Compound, Space group, Case, Functional, Remark, Result, lab value
Ge2SbTe5Y, "P3m1, no. 156", -, HSE06@PBE, -, theoretical band gap 0.75 eV, -
La2CoZrO6, P4/mmm, on the lattice of La2CoTiO6, PW91+U, -, D(E) averaged from about 0.2 eV below to about 0.2 eV above EF 0.270 states/eV per atom; spin polarization near the Fermi level -57.71 %; maximum local spin moment 2.608 μ_B, -
orthorhombic H2NNa, -, -, PBEsol, -, theoretical band gap 1.86 eV, -
LiBiNb2O6, P4/mmm, -, revPBE, -, theoretical band gap 0.00 eV, -
AlGaSe2Te, "R3m, no. 160", -, PBEsol, doubtful: it includes the strain energy of another functional's geometry, ΔHf -0.49 eV atom⁻¹, -
NbCrN2 (niobium chromium nitride), "Pmm2, no. 25", -, WC, -, V/N 9.4 Å^3/atom, -
B2 RhY, -, uniaxial [001] strain of -2.25%, PBEsol, -, min. optical phonon freq. at Γ (imag. as negative) 144.9 cm-1, -
Co8Si3Ge, Pm, no spin, r2SCAN, -, D(E) averaged from about 0.4 eV below to about 0.4 eV above EF 0.946 states/eV per atom, -
PtSe2 (platinum selenide), -, "sheet, at the lattice parameters of ZrSe2", PW91, -, ionisation energy 5.76 eV, -
AsNb4P3, "Pmm2, no. 25", -, PBEsol, -, longest P–X distance (X = first-shell neighbor) 2.538 Å, -
Ge2SiSn, "Fmm2, no. 42", -, PBEsol, -, D(E) averaged from about 0.2 eV below to about 0.2 eV above EF 0.060 states/eV per atom, -
CdZnIn4O8 (cadmium zinc indium oxide), "F-43m, no. 216", -, SevenNet-0 (machine-learned potential), -, polycrystalline shear modulus in the Voigt-Reuss-Hill approximation 42.44 GPa; VRH Young's modulus 114.9 GPa; C11 171.1 GPa; C12 110.2 GPa; C44 53.01 GPa; ν_VRH 0.353, -
LiZnAlF6 (lithium zinc aluminum fluoride), "P312, no. 149", -, r2SCAN+D3(BJ), -, conduction-band effective mass 0.58 m₀, -
GaAlN2 (gallium aluminum nitride), "P3m1, no. 156", "P3m1 site ordering, fraction of unlike pairs = 38%", SevenNet-0+D3(BJ) (machine-learned potential), -, relative energy vs. the P3m1 ordering with 25% heteroatomic pairs 0.617 meV atom⁻¹, -
Sc3NiGe3, Pnma, -, PBE, -, V/N 17.8 Å^3/atom, -
Fe2IP, "P-6m2, no. 187", -, SCAN, doubtful: it includes the strain energy of another functional's geometry, ΔHf 0.13 eV atom⁻¹, -
K3Cl2Br, P-3m1, -1% biaxial strain in the (0001) plane, CHGNet 0.3.0 (machine-learned potential), -, V/N 29.7 Å^3/atom, -
NiVTe4 (nickel vanadium telluride), "P2_1/m, no. 11", uniaxial [010] strain of +2.4%, PBEsol, -, unit-cell edge length a 6.083 Å; cell length b 3.669 Å; unit-cell edge length c 12.85 Å; D_calc 7.181 g/cm³; average distance from each atom to its closest neighbor 2.563 Å; shortest Te nearest-neighbour distance 2.531 Å, -
Au-Ag compound Au3Ag2, "P-3m1, no. 164", at the lattice parameters of Au3In2, PBE, -, theoretical band gap 0.00 eV, -
Na2WO4, Fd-3m, -4.5% uniaxial strain along [111], LDA, -, theoretical band gap 4.92 eV, -
S5SeSnW2, -, sheet, HSE06@PBE, -, theoretical band gap 0.76 eV, -
α-BrNTi, "Pmmn, no. 59", +0.75% equibiaxial strain in (001), LDA, -, V/N 17.1 Å^3/atom, unstrained BrNTi (Pmmn): volume = 18.26 Å³/atom (diffraction)
Al4Hf3C6, R-3m, -, PBEsol, -, unit-cell edge length a 3.301 Å; unit-cell edge length c 48.65 Å; D_calc 7.762 g/cm³; average distance from each atom to its closest neighbor 2.109 Å, -
RuCo, P3m1, -, MACE-MPA-0 (machine-learned potential), -, V/N 12.6 Å^3/atom, -
BaIn2P2 (barium indium phosphide), "P6_3/mmc, no. 194", -, r2SCAN, -, V/N 28.1 Å^3/atom, "BaIn2P2 (P21/m): volume = 26.92 Å³/atom (90 K, diffraction)"
TiCoNiSi6 (titanium cobalt nickel silicide), "P3m1, no. 156", under 7.5 GPa pressure, PBE, -, unit-cell edge length a 3.632 Å; unit-cell edge length c 10.70 Å; D_calc 4.539 g/cm³; average distance from each atom to its closest neighbor 2.306 Å; shortest Ti nearest-neighbour distance 2.562 Å; longest Ti–X distance (X = first-shell neighbor) 2.793 Å, -
GeO4Sn2Zn, "P4mm, no. 99", -, optB88-vdW, -, V/N 17.9 Å^3/atom, -
IrCoNiAl, F-43m, -, PBE, -, net magnetization 0.55 μB per atom, -
Ti2Hf2VN5 (titanium hafnium vanadium nitride), "I4mm, no. 107", -, LAK, -, net magnetization 0.18 μB per atom, -
Ga3ScO6 (gallium scandium oxide), "R3, no. 146", at the lattice parameters of Ga3AlO6, PBE0, -, theoretical band gap 6.37 eV, -
GeSSe, "P3m1, no. 156", -, LDA, -, ΔHf -0.23 eV atom⁻¹, -
Ge2STe, Cm, +2% biaxial strain in the (001) plane, GLLB-SC, -, conduction-band effective mass 0.25 m₀, -